Calculated properties

DFT-r2SCAN predicts that defect chalcopyrite ZnIn2Se4 has an electron effective mass for density of states calculations of 0.15 m_0, a lightest principal electron mass of 0.14 m_0, a maximum directional electron effective mass of 0.18 m_0, an energy of the next band above the CBM at the same k-point, relative to the CBM of 1.39 eV, a m*_DOS of holes (r2SCAN) of 1.64 m_0 and a minimum eigenvalue of the hole effective-mass tensor of 0.62 m_0.

DFT-r2SCAN gives Hg(SCN)2 in C2/m a formation energy from the elements of 0.28 eV per atom. Measurements on it find a formation enthalpy of 48 kcal/mol, or 0.297 eV/atom (thiocyanate, single crystal).

PBEsol with the coupling to phonons predicts that NaCa2 in I4/mmm, no. 139 has an electronic specific heat coefficient γ of 5.87 mJ/(mol K²).

r²SCAN+rVV10 gives Pb2SeI2 in P-3m1, no. 164 a total magnetic moment per atom of 0.00 μ_B/atom.

DFT-HSE06 predicts that SrGa2Sn4 in Amm2, no. 38 has a calculated electronic band gap of 0.00 eV.

DFT-PBEsol gives KIr2P2 in I4/mmm, no. 139 (wavelength: 633, thickness: 10) a yellowness (b*) of -5, a C*ab of 5, a solar-weighted absorptance of a planar surface of 61 %, a light transmittance τv for a 10-nm-thick layer of 39 % and a hyperbolic window width ΔE of 0.31 eV.

DFT-r2SCAN predicts that Cs2Mo2O7 in Cmce, no. 64 has a mean atomic volume of 20.5 Å³/atom. As measured, Cs2Mo2O7 (P21/c) has a volume of 19.39 Å³/atom (293 K, diffraction).

DFT-r2SCAN predicts that Ca3Hg4Po in R-3m, no. 166 has a root-mean-square Fermi speed ⟨v_F²⟩^(1/2) of 5.77 10⁵ m/s and an intermediate plasma frequency ωp normalized to the smallest ωp of 7.5.

DFT-PBEsol predicts that HfTaPb5Te in P4/nmm has a density of 11.59 g/cm^3 and a density of states at the Fermi level of 0.57 per eV per atom.

r²SCAN+rVV10 gives RbKPtBi2 in Cmcm, no. 63 a mean atomic volume of 34.5 Å³/atom.

DFT-HSE06 gives thorite (ThSiO4) a calculated direct band gap of 7.00 eV.

r²SCAN, from the Fermi surface predicts that CaMgPd in Pnma, no. 62 has an average plasma frequency of 4.50 eV.

derived from harmonic phonons (r²SCAN+U, with PBEsol+U's Born charges) gives Li4MnOF4 in I4/mmm, no. 139 a harmonic volumetric heat capacity at 298 K (r2SCAN+U) of 3.83 MJ/(m³·K).

phonons alone in PBEsol, at 300 K predicts that CaPtGe in I4_1md, no. 109 has an electron λ_mfp(300 K) of 3.6 nm.

DFT-PBEsol predicts that LaY2Co2 in R-3m has a formation energy from the elements of -0.12 eV per atom.

DFT-r2SCAN predicts that Zr2HCl2 in C2/m has a spin polarization of the current (negative for minority spin) of 0.0 %, a minimum plasma frequency over all directions of 0.49 eV, a largest r2SCAN plasma frequency ωp over all directions of 4.30 eV, a resistivity × mean free path (ρλ) of 26.4 10⁻¹⁶ Ω m², a resistivity × electron MFP, best axis of 14.0 10⁻¹⁶ Ω m² and a resistivity–mean free path product along the least favorable axis of 666.8 10⁻¹⁶ Ω m².

optB86b-vdW predicts that Ta2TcSbS6 in Amm2, no. 38 has a formation energy from the elements of -0.92 eV per atom.

DFT-HSE06 gives rhombohedral BN a calculated direct band gap of 6.08 eV. As measured, BN (hexagonal (layered), P63/mmc) has a smallest direct gap of 6.42 eV (film, 300 K, photocurrent excitation spectroscopy).

DFT-PBEsol predicts that Na3LuO2F2 in R-3m (temperature: 300) has a lattice thermal conductivity along the most conductive direction at 300 K from the Boltzmann transport equation with PBEsol of 8.76 W/m·K, a smallest eigenvalue of κ_lat (PBEsol, phonon BTE, T = 300 K) of 1.99 W/m·K, a lattice thermal conductivity anisotropy κ_max/κ_min at 300 K (PBEsol, BTE) of 4.41, a directionally averaged isotopically pure lattice thermal conductivity κ_lat at 300 K from the Boltzmann transport equation with the PBEsol functional of 6.50 W/m·K, a mean relative phonon linewidth at 300 K (BTE, PBEsol) of 3.0 % and a PBEsol BTE phonon MFP at 50% thermal conductivity accumulation at 300 K of 12.4 nm.

DFT-r2SCAN gives Sc3Hf3OsSb2 in P-62m, no. 189 a Fermi velocity of 2.17 10⁵ m/s.

DFT-r2SCAN predicts that ordered Sr0.5Ca0.5Cu in P6_3mc, no. 186 has a total magnetic moment per atom of 0.00 μ_B/atom.

DFT-r2SCAN gives K2HfB6O12 in R-3 a total magnetic moment per atom of 0.00 μ_B/atom.

r²SCAN+rVV10 gives SbPO4 in P2_1/m, no. 11 a formation energy from the elements of -2.07 eV per atom.

DFT-r2SCAN predicts that Li2TiO3 in Imm2, no. 44 has a hydrostatic piezoelectric charge coefficient of 18.5 pC/N, a minimum principal strain per unit electric field along the polar axis of -5.5 pC/N, a maximum shear piezoelectric coefficient of 26.9 pC/N and a maximum thickness-shear electromechanical coupling coefficient k² of 14.5 %.